Simulation summary

[r2SCAN+rVV10] Mn2TaRb3As4 (space group No. 8): D_calc = 4.84 g/cc, cohesion energy = 3.55 eV per atom
[DFT-PBE] beta-CrPO4 (space group No. 63): volume = 10.6 A^3/atom [experiment: CrPO4 (Imma): volume = 11.74 Å³/atom (diffraction)]
[DFT-r2SCAN] Ag3TlO3 (space group No. 167): D_calc = 8.21 g/cc, energy relative to competing phases = 43 meV per atom, cohesion energy = 3.08 eV per atom, DOS at E_F = 0.09 per eV per atom
[DFT-r2SCAN] VEuO2N (space group No. 123): formation enthalpy = -2.35 eV per atom
[r2SCAN+U] FePdSn2O6 (space group Cmmm): formation enthalpy = -1.55 eV per atom
[DFT-r2SCAN] CaO4 (space group No. 136): maximum local magnetic moment = 0.32 Bohr magnetons, saturation magnetization = 0.00 T, energy gain of the FM state over the most stable alternative spin configuration = -1 meV per magnetic atom
[HSEsol] NaFr2SbCl6 (space group No. 166): calculated E_gap = 3.97 eV
[r2SCAN+rVV10] LiH5TeO6 (space group P1): D_calc = 3.77 g/cc, energy relative to competing phases = 13 meV per atom, cohesion energy = 3.77 eV per atom
[DFT-r2SCAN] MgPtAu2O4 (space group P2/m): net magnetic moment μ = 0.00 μB per atom
[DFT-r2SCAN] Pb3Rh2Ba (space group No. 191): net magnetic moment μ = 0.00 μB per atom
[DFT-r2SCAN] Zn2CaF6 (space group No. 41): formation enthalpy = -3.13 eV per atom
[r2SCANh] ramsdellite TiO2: net magnetic moment μ = 0.00 μB per atom
[DFT-r2SCAN] cubic CaSiO3 perovskite (space group No. 221): net magnetic moment μ = 0.00 μB per atom
[DFT-r2SCAN] Ir3LaB2 (space group No. 191): D_calc = 14.69 g/cc, energy relative to competing phases = 41 meV per atom, cohesion energy = 6.99 eV per atom, DOS at E_F = 0.32 per eV per atom
[DFT-r2SCAN] TcV4As4 (space group No. 87): net magnetic moment μ = 0.00 μB per atom
[PET-MAD, harmonic (on a structure that the potential relaxed and DFT didn't)] ZnCN2 (space group No. 8): minimum optical mode frequency at Γ from a machine-learning force field (MLFF, imaginary modes negative) = -133 cm⁻¹, ω_max(Γ) (MLIP, no LO-TO splitting) = 2087 cm⁻¹, lowest vibrational wavenumber among modes that double the unit cell (machine-learned force field, negative when imaginary) = -133 cm⁻¹, imaginary soft-mode frequency from an ML potential (most negative value, 0 if none) = -133 cm⁻¹, highest phonon frequency from a machine-learned interatomic potential = 2182 cm⁻¹